La2S2Te (No. 164) / DFT (r2SCAN) / atomic volume: 30.5 Å³/atom
RuPt4Ni3 (I4/mmm) / r2SCAN+rVV10 / atomic volume: 13.3 Å³/atom
C5H5BrIN (No. 11) / HSE06+D3 / atomic volume: 14.9 Å³/atom
Co2Ni3Pt5Cu6 intermetallic (No. 1), P1 order with 41% unlike pairs / SevenNet-0 (machine-learned potential) / atomic volume: 12.8 Å³/atom
Mg2C3 (Pnnm), -1% biaxial strain in the (001) plane / hybrid DFT (HSE06) / atomic volume: 12.4 Å³/atom
HfPtSe2Te2 (No. 164) / rev-vdW-DF2 / atomic volume: 24.9 Å³/atom
Cd3SSeTe (No. 44) / PET-OMAD-S (machine-learned potential) / atomic volume: 23.1 Å³/atom
V5CoGe2 (vanadium cobalt germanide) (No. 115) / DFT (r2SCAN) / atomic volume: 12.8 Å³/atom
La5Ga2Sn intermetallic (No. 140) / DFT (PBEsol) / atomic volume: 29.3 Å³/atom
CClN (R3m) / r2SCAN+D3(BJ) / atomic volume: 19.5 Å³/atom; vs experiment: CClN (Pmmn): volume = 21.63 Å³/atom (diffraction)
Sb8Se5STe6 (No. 8) / MACE-MPA-0+D3(BJ) (machine-learned potential) / atomic volume: 28.5 Å³/atom
GaSc2N3 (gallium scandium nitride) (No. 38) / DFT (r2SCAN) / atomic volume: 12.7 Å³/atom